{"compound": "ZnHgSSe", "space_group": "Pmm2", "system": "+3% biaxial strain in the (001) plane, other dimensions held", "method": "revPBE", "energy relative to the unstrained structure [meV atom⁻¹]": 13.84, "⟨σ∥⟩ (tension positive) [GPa]": 2.735}
{"compound": "EuSn3", "space_group": "P4/mmm", "method": "DFT-PBEsol", "net spin moment [μB per atom]": 0.00}
{"compound": "rhombohedral HfSrO2F2", "space_group": "R3m", "method": "SevenNet-l3i5 (machine-learned potential)", "remark": "without LO-TO splitting", "highest phonon wavenumber at q = 0 (without LO–TO splitting) [1/cm]": 671}
{"compound": "cubic SrSi2", "method": "PBE+D3(BJ)", "theoretical energy gap [eV]": 0.00, "experimental value": "band gap = 0.04 eV (polycrystal, electrical transport)"}